Compound & Symmetry & lab value & Functional & Result \\
\hline
CeMgOsSi & P4/nmm & - & r2SCAN meta-GGA & ΔH_f -0.36 eV/atom \\
Rb2Au3Tl & Pmma & volume = 28.76 Å³/atom (293 K, diffraction) & DFT (PBE) & mean atomic volume 31.2 Å3/atom \\
LiMnPdGe & F4̄3m & - & r2SCAN meta-GGA & ΔH_f -0.43 eV/atom \\
Mn₂FeO₄ & Fd3̄m & - & r2SCAN meta-GGA & ΔH_f -1.93 eV/atom \\